First-principles data

## Zr2Ni2GaSb (space group I-42d)
DFT (r2SCAN) results
bulk modulus: 136 GPa

## Y4AgS2 (space group Cmcm)
DFT (r2SCAN) results
bulk modulus: 76 GPa

## AgBi2TaO6 (space group P21/c)
DFT (r2SCAN) results
bulk modulus: 76 GPa

## Sc7Sn3N2 (space group I4/mmm)
DFT (r2SCAN) results
bulk modulus: 97 GPa

## AgBS2 (space group I-42d)
DFT (r2SCAN) results
bulk modulus: 99 GPa

## Sn8O5(PO4)2 (space group C2/m)
DFT (r2SCAN) results
bulk modulus: 29 GPa

## YZrNi4Ga2 (space group P-6m2)
DFT (r2SCAN) results
bulk modulus: 131 GPa

## mertieite (Pd8Sb3)
DFT (r2SCAN) results
bulk modulus: 146 GPa

## SrRh4Zn8 (space group I4/mmm)
DFT (r2SCAN) results
bulk modulus: 117 GPa

## ordered PdGa0.25Al0.75 (space group R3)
DFT (r2SCAN) results
bulk modulus: 163 GPa

## Sc2Mg3Au2Zn (space group P-4m2)
DFT (r2SCAN) results
bulk modulus: 80 GPa

## CaNi2TeO6 (space group R3)
r2SCAN+U results
bulk modulus: 154 GPa

## La4Bi2AsN2 (space group C2/m)
r2SCAN+rVV10 results
bulk modulus: 38 GPa

## Sc4Co7Ge6 (space group Im-3m)
DFT (r2SCAN) results
bulk modulus: 143 GPa

## Ca2Pt4Zn3In (space group P-4m2)
DFT (r2SCAN) results
bulk modulus: 105 GPa

## LaTaSi3 (space group P63/mmc)
DFT (r2SCAN) results
bulk modulus: 126 GPa

## HfZnIn2 (space group P4/mmm)
DFT (r2SCAN) results
bulk modulus: 96 GPa

## Sr3Fe2O5Cl2 (space group I4/mmm)
r2SCAN+U results
bulk modulus: 75 GPa

## CuAlW2O8 (space group P2/c)
DFT (r2SCAN) results
bulk modulus: 189 GPa

## C2HN3 (space group Cmc21)
DFT (r2SCAN) results
bulk modulus: 276 GPa
measured: bulk modulus 258 GPa (powder, synchrotron X-ray diffraction on decompression)

## Sc2FeIr5B2 (space group P4/mbm)
DFT (r2SCAN) results
bulk modulus: 251 GPa

## Li23Sr6 (space group Fm-3m)
DFT (r2SCAN) results
bulk modulus: 13 GPa

## Ba4PtN (space group C2/m)
r2SCAN+rVV10 results
bulk modulus: 18 GPa

## Zr2Ni2AlSb (space group I-42d)
DFT (r2SCAN) results
bulk modulus: 133 GPa